formula, space group, system, theory, remark, result, experimental value
Mg3Co4Ge3, P4/nmm, -, DFT (r2SCAN), -, ΔHf -0.19 eV per atom, -
intermetallic MnRhGa, #156, -, DFT (r2SCAN), -, ΔHf -0.53 eV per atom, -
yttrium cobalt titanium nitride (Y₂CoTi₂N₅), #12, -, DFT (r2SCAN), -, volume 11.6 Å³ per atom, -
chromium titanium nitride (CrTiN), #129, (001) face, DFT (r2SCAN), -, E_vac − EF 3.14 eV, -
Ag₂Se (silver selenide), #164, -, HSE06 with spin-orbit coupling, -, "HSE06+SOC band gap 0.00 eV; E_inv (HSE06, negative for inverted bands) -0.53 eV", -
iron germanide (Fe₃Ge), #139, -, DFT (r2SCAN), -, ΔHf -0.03 eV per atom, -
titanium oxide (Ti₅O₈), #36, -, r2SCAN+U, -, computed bandgap 0.69 eV, -
barium gallium titanium oxide (BaGa₂TiO₆), #12, -, DFT (r2SCAN), -, total magnetic moment per atom 0.00 Bohr magnetons per atom, -
intermetallic Co₃NiSn₂, #147, -, DFT (r2SCAN), the magnetic order is undecided, total magnetic moment per atom 0.90 Bohr magnetons per atom, -
tantalum niobium nitride (TaNb₂N₅), #63, against: water, G0W0@r2SCAN, -, computed G₀W₀ gap 1.58 eV, -
GaO (gallium monoxide), #61, -, "the learned potential PET-MAD, at its own relaxed structure and not DFT's", -, "volume after relaxation with a machine learning potential 14.33 Å³ per atom; MLFF-predicted E_form after MLFF relaxation -1.745 eV per atom; formation energy with respect to competing phases, with relaxations and energies from the same ML interatomic potential -2 meV/atom", -
barium zirconium molybdenum oxide (Ba₂ZrMoO₆), #123, bands: r2scan, constrained RPA (on r2SCAN's bands without spin), -, "cRPA Hubbard U for the frontier d bands 2.7 eV; on-site exchange interaction J of the frontier d bands in the constrained random-phase approximation 0.28 eV; frontier d-band interaction-to-bandwidth ratio U/W (cRPA) 1.44; energy needed to transfer an electron from one ion to another, normalized by its orbitals' broadening from hopping 0.99", -
YCr2Si2C, P4/mmm, "double counting: fixed, bands: pbesol, kelvin: 600", PBEsol+DMFT at 600 K with a fixed double counting, -, magnetic-ion contribution to the states at the poorer edge of the DMFT gap (0 if there is no gap or a wide band sets it) 0.00 %, -
barium gallium selenide (Ba₂GaSe₃), #2, -, DFT (r2SCAN), -, volume 34.7 Å³ per atom, -
intermetallic TiPt₆Cu₅, #65, -, DFT (r2SCAN), -, bulk elastic modulus 217 GPa, -
K₂SnS₃ (potassium trithiostannate), #62, -, r2SCAN+rVV10, -, total magnetic moment per atom 0.00 Bohr magnetons per atom, -
bismuth magnesium telluride (Bi₂Mg₈Te₅), #5, -, r2SCAN+rVV10, -, total magnetic moment per atom 0.00 Bohr magnetons per atom, -
manganese ruthenium oxide (MnRuO₄), #14, -, r2SCAN+U, -, crystal density 6.12 g/cm³, -
SrTiNb2N5, Immm, -, DFT (r2SCAN), -, crystal density 5.45 g/cm³; ΔE vs. competing phases 59 meV/atom; cohesive energy 6.11 eV per atom; total DOS at the Fermi energy 0.26 per eV per atom, -
potassium nickel aluminum oxide (K₂NiAlO₄), #82, -, r2SCAN+U, -, total magnetic moment per atom 0.38 Bohr magnetons per atom, -
GdIBr, #186, -, r2SCAN+rVV10, -, total magnetic moment per atom 0.00 Bohr magnetons per atom, -
intermetallic TaFePt₂, #139, -, DFT (r2SCAN), -, volume 14.9 Å³ per atom, -
calcium thorium niobium oxide (CaThNb₂O₈), #5, -, DFT (r2SCAN), -, ΔHf -3.39 eV per atom, -
magnesium cadmium oxide (Mg₅CdO₆), #12, -, DFT (r2SCAN), -, ΔHf -2.63 eV per atom, -
Ag₃VO₄ (silver orthovanadate), #63, -, hybrid DFT (HSE06), -, volume 16.0 Å³ per atom, "Ag3VO4 (C2/c): volume 14.55 Å³/atom (153 K, diffraction)"
BeB₁₀CAs₂, #8, -, r2SCAN+rVV10, -, crystal density 3.58 g/cm³; ΔE vs. competing phases 151 meV/atom; cohesive energy 5.83 eV per atom, -
nickel zinc arsenide (Ni₃ZnAs₂), #191, "(0001) face, non-spin-polarized", DFT (r2SCAN), -, E_vac − EF 4.96 eV, -
NiTi2V2N3, Cmcm, -, DFT (r2SCAN), -, total magnetic moment per atom 0.00 Bohr magnetons per atom, -
Ni5B3, Cmcm, -, DFT (r2SCAN), -, total magnetic moment per atom 0.00 Bohr magnetons per atom, -
lithium gadolinium chloride (LiGdCl₂), #194, -, hybrid DFT (HSE06), -, computed direct band gap 0.25 eV, -
intermetallic MnFeGa₂, #59, -, DFT (r2SCAN), -, total magnetic moment per atom 0.00 Bohr magnetons per atom, -
1T-Sc₂CCl₂, -, -, hybrid DFT (HSE06), -, computed direct band gap 2.01 eV, -